Calculated properties

Ag2GeTe2Se (Cmc2_1) was studied in HSE06+D3, where its calculated smallest direct gap equals 0.87 eV, its calculated E_g (with SOC) equals 0.67 eV, its crystallographic density D_x equals 6.18 g cm⁻³ and its energy above the convex hull of competing phases equals 70 meV per atom. Within HSE06, CuInSnS4 (P4_122) is found to have a calculated smallest direct gap of 1.91 eV and a calculated E_g (with SOC) of 1.74 eV. Experiment gives CuInSnS4 (I-4) a band gap of 1.4 eV (nanostructure, UV-vis absorption). Experiment gives CuInSnS4 (alloy, Fd-3m) a band gap of 1.52 eV (UV-vis-NIR spectroscopy). stannite Cu2ZnGeS4 (I-42m) was studied in r²SCAN, where its calculated smallest direct gap equals 0.75 eV. Experiment gives it a band gap of 2.25 eV (stannite, 300 K, direct). AgAl3As2Se2 (P-4m2) was studied in HSE06, where its calculated smallest direct gap equals 2.08 eV. Within HSE06, bismuth disulfide (BiS2) (C2/m) is found to have a calculated smallest direct gap of 1.91 eV and a calculated E_g (with SOC) of 1.23 eV. In experiments on it, the band gap is 1.1 eV (monoclinic high-pressure phase, powder, UV-Vis-NIR spectroscopy). Within r²SCAN, TlSe-type In0.5Ga0.5Te is found to have a calculated smallest direct gap of 0.06 eV. Within HSE06, orthorhombic tin selenide (Pnma) is found to have a calculated smallest direct gap of 1.08 eV and a calculated E_g (with SOC) of 0.90 eV. Measurements on SnSe (Pnma) find a smallest direct gap of 1.07 eV (orthorhombic (GeS-type, Pnma), single crystal, 20 K, photoreflectance) and a band gap of 0.9 eV (Pnma, indirect). Within HSE06, SrNdCuS3 (Pnma) (remark: 4f levels left out) is found to have a calculated smallest direct gap of 2.11 eV. Experiment gives SrNdCuS3 (Pnma) a band gap of 1.94 eV (powder, diffuse reflectance). Within HSE06, ZnAlAsSe (R3m) is found to have a calculated smallest direct gap of 2.48 eV. Within HSE06, Ga2Si2O7 (P2_1/c) is found to have a calculated smallest direct gap of 5.86 eV. BaLa2ZnS5 (I4/mcm) was studied in HSE06, where its calculated smallest direct gap equals 2.30 eV, its calculated E_g (with SOC) equals 2.29 eV, its crystallographic density D_x equals 4.87 g cm⁻³ and its energy above the convex hull of competing phases equals 3 meV per atom. Within HSE06, Ag2TeBr6 (R-3) is found to have a calculated smallest direct gap of 2.98 eV. Na2Al2Si3O10 (C2) was studied in r²SCAN, where its calculated smallest direct gap equals 5.16 eV. K2Ag2GeS4 (Fddd) was studied in HSE06, where its calculated smallest direct gap equals 2.80 eV. Within r²SCAN, Lu2GeO5 (C2/c) is found to have a calculated smallest direct gap of 4.32 eV. KCuHfTe3 (Cmcm) was studied in HSE06, where its calculated smallest direct gap equals 0.31 eV and its calculated E_g (with SOC) equals 0.12 eV. La2HgO4 (C2/m) was studied in HSE06, where its calculated smallest direct gap equals 3.99 eV and its calculated E_g (with SOC) equals 3.80 eV. Y2HfO5 (Cmcm) was studied in HSE06, where its calculated smallest direct gap equals 5.94 eV. TiSn2O4 (P4_2/mbc) was studied in HSE06, where its calculated smallest direct gap equals 2.00 eV and its calculated E_g (with SOC) equals 1.95 eV. In experiments on TiSn2O4 (P42/mbc), the optical gap is 1.5 eV (roughly, the onset of the photovoltage, at an unstated temperature, by surface photovoltage spectroscopy, on a powder) and the band gap is 1.5 eV (powder, surface photovoltage spectroscopy). calcium zirconate (CaZrO3) (R3c) was studied in HSE06, where its calculated smallest direct gap equals 6.20 eV, its crystallographic density D_x equals 4.52 g cm⁻³ and its energy above the convex hull of competing phases equals 9 meV per atom. In the lab, CaZrO3 (perovskite type, Pnma) shows a density of 4.621 g/cm³ (X-ray cell volume). BaSb2F12 (P-1) was studied in HSE06+D3, where its calculated smallest direct gap equals 7.56 eV, its calculated E_g (with SOC) equals 7.57 eV, its crystallographic density D_x equals 4.63 g cm⁻³ and its energy above the convex hull of competing phases equals -50 meV per atom. Within HSE06, RbBa2Bi5 (Cmc2_1) is found to have a calculated smallest direct gap of 0.64 eV and a calculated E_g (with SOC) of 0.11 eV. AgCuCdSnSe4 (I-4) was studied in HSE06, where its calculated smallest direct gap equals 0.74 eV, its calculated E_g (with SOC) equals 0.64 eV, its crystallographic density D_x equals 5.63 g cm⁻³ and its energy above the convex hull of competing phases equals 11 meV per atom. AgZnGaTe3 (C222_1) was studied in HSE06, where its calculated smallest direct gap equals 1.46 eV and its calculated E_g (with SOC) equals 1.19 eV. sulvanite-type copper vanadium telluride (P-43m) was studied in HSE06, where its calculated smallest direct gap equals 1.34 eV and its calculated E_g (with SOC) equals 1.00 eV. antiperovskite Ca3SnO (Pm-3m) was studied in r2SCANh, where its calculated smallest direct gap equals 0.49 eV, its crystallographic density D_x equals 3.79 g cm⁻³ and its energy above the convex hull of competing phases equals -58 meV per atom. Within HSE06, ordered GeSe0.8S0.2 (C2/m) is found to have a calculated smallest direct gap of 0.15 eV and a calculated E_g (with SOC) of 0.13 eV. Within HSE06, HgCdOSe (Pca2_1) is found to have a calculated smallest direct gap of 0.34 eV. Within HSE06, lutetium scandate (LuScO3) (P6_3cm) is found to have a calculated smallest direct gap of 4.71 eV and a calculated E_g (with SOC) of 4.69 eV. Within HSE06, copper germanium telluride (Cu2GeTe3) (Cc) is found to have a calculated smallest direct gap of 0.31 eV and a calculated E_g (with SOC) of 0.00 eV. LiMoS2 (P-1) was studied in HSE06, where its calculated smallest direct gap equals 1.63 eV and its calculated E_g (with SOC) equals 1.59 eV. RbYTe2 (P6_3/mmc) was studied in HSE06, where its calculated smallest direct gap equals 2.92 eV.